Computed values

* Br2Cl3F3 (space group Cm, #8), ε_[010] = -1.2%, uniaxial: PBE+D3(BJ) volume 22 Å³ per atom
* Sc5AlN6 (space group C2/m, #12), uniaxial strain ∥ [100]: +1%, transverse dimensions constant: PBE (remark: doubtful: the gap is so narrow that the bands may be inverted) directional harmonic mean hole mass ⟨1/mh*⟩⁻¹ 0.385 m_e
* Heusler MnFe2Si: PBE DOS within ~0.2 eV of EF 1.018 states/eV per atom, average vF 1.277 10⁵ m/s, spin polarisation in the vicinity of the Fermi level 97.77 %, largest local magnetic moment (spin contribution) 2.441 μ_B
* Zn3GeO4 (space group Cm), at 6 GPa: r²SCAN+D3(BJ) (remark: doubtful: the gap is so narrow that the bands may be crossed or inverted) calculated Eg^dir 1.879 eV
* WVO4 (space group P21/c, #14), without spin polarization: PBE DOS within ~0.4 eV of EF 0.592 states/eV per atom
* GeSi4C5 (space group R3m), at 5 GPa: SevenNet-l3i5 (machine-learned potential) volume 11 Å³ per atom
* wurtzite ZnS (space group P63mc), +2.4% uniaxial strain along [11-20]: HSE06@PBE calculated Eg^dir 3.371 eV [experimental value: unstrained ZnS (2H, P63mc): band gap = 3.91 eV (2 K, gap at Gamma)]
* rutile GeO2, under 2.5 GPa pressure: PBEsol lowest ω_opt(Γ) (< 0 if imaginary) 146.9 cm⁻¹, average high-frequency dielectric constant 4.349, isotropically averaged refractive index n(λ → ∞) 2.086 [experimental value: GeO2 (P42/mnm) at ambient pressure: electronic permittivity = 4.4 (along c); GeO2 (tetragonal, rutile, P42/mnm) at ambient pressure: refractive index = 2.05]
* TaSbO5 (space group P1), P1 order with 33% unlike pairs: r2SCAN volume 14 Å³ per atom
* Al4Te2SeS (space group P3m1, #156): r²SCAN+D4 (remark: without LO-TO splitting) highest Γ-point phonon frequency 457 cm⁻¹
* Ca2ZnO3 (space group P-6m2): PBEsol ΔEf -2.3 eV per atom
* Sb (space group Pm-3m): r2SCAN bulk modulus B0 60 GPa [experimental value: Sb (R-3m): bulk modulus = 42 GPa (298 K)]
* Cs2Ba2Cl3Br3 (space group Pmm2, #25), constrained to the Cs2Pb2Cl3Br3 lattice: optB88-vdW calculated Eg^dir 4.157 eV
* beta-Mg2P2O7: LDA (remark: doubtful: it includes the strain energy of another functional's geometry) ΔEf -2.8 eV per atom
* CrWN2 (space group P-3m1, #164): SCAN (remark: doubtful) volume 9 Å³ per atom
* AlB3As4 (space group Imm2, #44): PET-MAD-S 1.6+D3(BJ) (machine-learned potential) (remark: doubtful: it relaxed to a cell whose proportions differ from the given one's by over 8%) volume 21 Å³ per atom
* ZnSiSe3 (space group Cm, #8): rVV10 ΔEf -0.3 eV per atom
* Fe2CoNi5 (space group Pmmm), -0.8% biaxial strain in the (100) plane: MEAM (force field) E_strained − E_unstrained 1.283 meV per atom, mean in-plane stress (negative in compression) -2.295 GPa
* HfTiO4 (space group Pmc21, #26), ε_biax = -1.5% in the (100) plane: r2SCAN lowest ω_opt(Γ) (< 0 if imaginary) 41.84 cm⁻¹, average high-frequency dielectric constant 3.481, isotropically averaged refractive index n(λ → ∞) 1.866 [experimental value: HfTiO4 (orthorhombic, Pbcn): refractive index = 2.2 (film, at 550 nm, annealed, XPS Hf:Ti 0.38:0.62)]
* Cu3Co (space group Fm-3m, #225): PBEsol (remark: not the ground state) DOS within ~0.2 eV of EF 1.447 states/eV per atom, average vF 1.619 10⁵ m/s, spin polarisation in the vicinity of the Fermi level -75.70 %, largest local magnetic moment (spin contribution) 1.316 μ_B
* Ga5Sb4Bi (space group I-4m2): PET-OMAD-S (machine-learned potential) lowest ω_opt(Γ) (< 0 if imaginary) 34.67 cm⁻¹
* Mn3Sn (space group P63/mmc, #194), ferromagnetic configuration: PW91 net spin moment 1.3 μB per atom
* L12 LuAl3 (space group Pm-3m), +2% biaxial strain in the (001) plane: r2SCAN DOS within ~0.2 eV of EF 0.329 states/eV per atom, E_strained − E_unstrained 8.337 meV per atom, mean in-plane stress (negative in compression) 3.580 GPa
* PbCdSSe (space group P3m1, #156), ε_[11-20] = -0.5%, uniaxial: PBE directional harmonic mean hole mass ⟨1/mh*⟩⁻¹ 0.518 m_e, E_strained − E_unstrained 0.116 meV per atom, uniaxial stress σ (positive in tension) -0.246 GPa
* SnSTe (space group P3m1, #156), ε_[0001] = +1%, uniaxial: r²SCAN+D3(BJ) strain averaged over the two transverse directions -0.112 %
* IrMn (space group Pm-3m, #221), constrained to the IrAl lattice: BLYP net spin moment 2.0 μB per atom
* SiC (space group P3m1, #156): PBE unit cell dimension a 3.093 angstrom, lattice parameter c 12.65 angstrom, crystal density 3.175 g cm⁻³, average nearest-neighbor distance 1.894 angstrom, shortest center-to-vertex distance in the Si coordination polyhedron 1.893 angstrom, largest Si–ligand distance in the first coordination shell 1.903 angstrom [experimental value: SiC (phase not stated): density = 3.17 g/cm³ (293 K)]
* Al3N2P (space group Imm2, #44): r2SCAN calculated band gap 0.0 eV
* WMo2 (space group P-3m1), +0.5% biaxial strain in the (0001) plane: LDA volume 15 Å³ per atom
* KNaH2Te2 (space group Pm, #6): PBE+D3 average electron effective mass 0.31 m_e
* zinc-blende SnGe: PBE N(EF) 0.052 states/eV per atom
* ZrC (space group P63/mmc): PBE DOS within ~0.2 eV of EF 0.102 states/eV per atom